1. PdAlGe [F4̄3m]: r²SCAN volume per atom 17.2 Å3/atom
2. tetragonal Al₂S₃: r²SCAN volume per atom 18.6 Å3/atom
3. Cu₂SeS [P4̄m2]: r2SCAN+rVV10 volume per atom 18.4 Å3/atom
4. MnAlSi [P4/nmm]: r²SCAN volume per atom 13.9 Å3/atom
5. ScTi₃C₄ [Cmmm]: r²SCAN volume per atom 10.7 Å3/atom
6. HoCoNi2B2 [Cmmm]: r²SCAN volume per atom 10.8 Å3/atom
7. LuIrPt₂Si [P4mm]: PBEsol volume per atom 17.0 Å3/atom
8. CuIn₅Se₈ [P4̄2m]: r2SCAN+rVV10 volume per atom 27.5 Å3/atom
9. Nb₅TcNi₂B₆ [Cm]: r²SCAN volume per atom 10.9 Å3/atom
10. Cs₄SnO₄ [C2/c]: r²SCAN volume per atom 26.4 Å3/atom [experimental value: Cs4SnO4 (P21/c): volume 25.88 Å³/atom (diffraction)]
11. Rb2In2Sb2I [I4/mmm]: PBEsol volume per atom 38.7 Å3/atom
12. Pt₇VO₁₆ [C2/m]: r2SCAN+U volume per atom 10.6 Å3/atom
13. BaTeF6 [P-1]: r2SCAN+rVV10 volume per atom 14.6 Å3/atom [experimental value: BaTeF6 (Fdd2): volume 16.11 Å³/atom (diffraction)]
14. Ag₂Au₂SiSe₄ [C2]: r2SCAN+rVV10 volume per atom 22.9 Å3/atom
15. CaNi3B [Pm-3m]: r²SCAN volume per atom 12.5 Å3/atom
16. CoGaB₂O₆ [C2/c]: r2SCAN+U volume per atom 7.7 Å3/atom